FeAl<sub>2</sub>B<sub>2</sub> (P4/mbm, tetragonal) was studied in r²SCAN, where its volume equals 10 Å³ per atom. Within r²SCAN+rVV10, Ge<sub>2</sub>Bi<sub>5</sub> (P2<sub>1</sub>/m, monoclinic) is found to have a volume of 32 Å³ per atom. Within HSE, barium tellurite (P2<sub>1</sub>/m, monoclinic) is found to have a volume of 19 Å³ per atom. In experiments on it, the volume is 18.76 Å³/atom (diffraction). Mg5V3O8 (Cmcm) was studied in r²SCAN+U, where its volume equals 10 Å³ per atom. Within r²SCAN, chalcopyrite zinc silicon arsenide is found to have a volume of 21 Å³ per atom. GaCrVO<sub>4</sub> (Imma, orthorhombic) was studied in r²SCAN+U, where its volume equals 10 Å³ per atom. Within r²SCAN, InRhVO<sub>6</sub> (Pmmn, orthorhombic) is found to have a volume of 12 Å³ per atom. InS (I4/mmm) was studied in r²SCAN+rVV10, where its volume equals 22 Å³ per atom. Measurements on InS (Pnnm) find a volume of 23.29 Å³/atom (diffraction). Ga<sub>2</sub>Sb<sub>2</sub>S (P-6m2, hexagonal) was studied in rev-vdW-DF2, where its volume equals 31 Å³ per atom. Within r²SCAN, Zn<sub>4</sub>BeO<sub>5</sub> (R-3m, rhombohedral) is found to have a volume of 10 Å³ per atom. Na<sub>4</sub>MgWO<sub>6</sub> (C2, monoclinic) was studied in r²SCAN+rVV10, where its volume equals 11 Å³ per atom. Cu<sub>5</sub>ScO<sub>4</sub> (P4/mmm, tetragonal) was studied in r²SCAN, where its volume equals 11 Å³ per atom. Ru2P2S (P21) was studied in r²SCAN+rVV10, where its volume equals 14 Å³ per atom. Within r²SCAN, Bi<sub>2</sub>IrO<sub>5</sub> (C2/c, monoclinic) is found to have a volume of 14 Å³ per atom. Within r²SCAN, Al<sub>3</sub>C<sub>2</sub> (R-3m, rhombohedral) is found to have a volume of 12 Å³ per atom. Within r²SCAN, SrCuAsF<sub>7</sub> (P-1, triclinic) is found to have a volume of 14 Å³ per atom. Rh<sub>2</sub>Si<sub>2</sub>Se (P2<sub>1</sub>/m, monoclinic) was studied in r²SCAN+rVV10, where its volume equals 17 Å³ per atom. Mo<sub>2</sub>Se<sub>5</sub> (P1, triclinic) was studied in r²SCAN+rVV10, where its volume equals 22 Å³ per atom. Within r²SCAN+rVV10, Fe<sub>5</sub>AgSe<sub>2</sub> (P4mm, tetragonal) is found to have a volume of 17 Å³ per atom. HfSe(P<sub>2</sub>Se<sub>6</sub>) (P1, triclinic) was studied in r²SCAN+rVV10, where its volume equals 28 Å³ per atom. Within r²SCAN, VW<sub>2</sub> (P-3m1, trigonal) is found to have a volume of 15 Å³ per atom. Within r²SCAN, CaNb<sub>2</sub>S<sub>6</sub> (P-1, triclinic) is found to have a volume of 23 Å³ per atom. Within r²SCAN+rVV10, MnBe<sub>2</sub>Sb (P3m1, trigonal) is found to have a volume of 16 Å³ per atom. Ni9Se2S4 (P321) was studied in r²SCAN, where its volume equals 14 Å³ per atom. CaSc<sub>2</sub>Si<sub>2</sub> (P2<sub>1</sub>/c, monoclinic) was studied in r²SCAN, where its volume equals 22 Å³ per atom. Within r²SCAN, CsBI<sub>4</sub> (Pnma, orthorhombic) is found to have a volume of 44 Å³ per atom. Y<sub>2</sub>TaTe<sub>5</sub> (P-1, triclinic) was studied in r²SCAN+rVV10, where its volume equals 31 Å³ per atom. palladium aluminate (P2/m, monoclinic) was studied in r²SCAN, where its volume equals 10 Å³ per atom. Within r²SCAN, Mn6Ga6AlSi5 (P4mm) is found to have a volume of 12 Å³ per atom. Mn<sub>3</sub>Pd (P6<sub>3</sub>/mmc, hexagonal) was studied in r²SCAN, where its volume equals 15 Å³ per atom. Within r²SCAN+rVV10, MgSnO (Pmmm) is found to have a volume of 15 Å³ per atom. Within r²SCAN+rVV10, ZnTiSb<sub>2</sub>O<sub>6</sub> (R-3m, rhombohedral) is found to have a volume of 13 Å³ per atom.